First-principles data

At the DFT (PBEsol) level, CaGa$_2$B$_2$O$_7$ (R32) (at 2 GPa) shows a lowest optical-branch frequency at the BZ center (negative for an imaginary mode) of -88.12 1/cm, an average electronic part of the relative permittivity of 2.753, a zero-frequency electronic refractive index (directional average) of 1.659 and an extraordinary minus ordinary refractive index of -0.050.
At the DFT (PBEsol) level, MoAu$_2$ (C2/c) shows a mean Au-site bond distance (CN = 12) of 2.846 angstrom.
According to SevenNet-l3i5 (machine-learned potential), AuCuSi (F$\bar{4}$3m) has a lowest optical-branch frequency at the BZ center (negative for an imaginary mode) of 132.0 1/cm.
According to SOGGA, ZnTe (P6422) has an energy relative to zinc blende of 108.9 meV atom⁻¹.
At the DFT (PBEsol) level, CuMnAs (P4/nmm) (-2% biaxial strain in the (001) plane) (remark: not the ground state) shows a unit-cell edge length a of 3.468 angstrom, a unit cell dimension c of 6.479 angstrom, a mass density of 8.241 g/cm³, an average distance from each atom to its closest neighbor of 2.394 angstrom, a minimum first-shell distance around Cu of 2.453 angstrom and a longest Cu bond length in the first coordination shell of 2.504 angstrom. In the lab, CuMnAs (P4/nmm) shows a = 3.82, c = 6.318 Å (film, X-ray diffraction).
At the DFT (PBEsol) level, Na$_2$TaBiO$_6$ (R3) shows a B$_0$ of 129 GPa.
At the r2SCAN meta-GGA level, In$_3$Al$_2$As$_3$Sb$_2$ (R3m) shows a formation energy from the elements of -0.34 eV atom⁻¹.
At the DFT (PBEsol) level, In$_2$GaAlAs$_4$ (R3m) shows a volume of 25.4 A^3/atom.
At the PBE0 level, Rb$_2$LiAlH$_6$ (P$\bar{3}$m1) shows a calculated band gap of 4.27 eV.
According to HSE06+D3, S (C222$_1$) (-0.75% biaxial strain in the (001) plane) has a unit-cell edge length a of 5.382 angstrom, a lattice parameter b of 8.446 angstrom, a unit cell dimension c of 4.865 angstrom, a mass density of 1.926 g/cm³, an average distance from each atom to its closest neighbor of 2.004 angstrom and a minimum first-shell distance around S of 2.004 angstrom. In the lab, unstrained S (α, Fddd) shows a density of 2.06 g/cm³.
According to vdW-DF3-opt1, CaAgGa$_3$ (I$\bar{4}$m2) (on the lattice of CaMgGa3) has a calculated band gap of 0.00 eV.
According to DFT (PBEsol), BaAg$_2$ZnSn (Imm2) has a polycrystalline longitudinal sound velocity of 3.350 km/s, a speed of sound (shear waves, polycrystal) of 1.623 km/s and a θ$_D$^el of 188.4 K.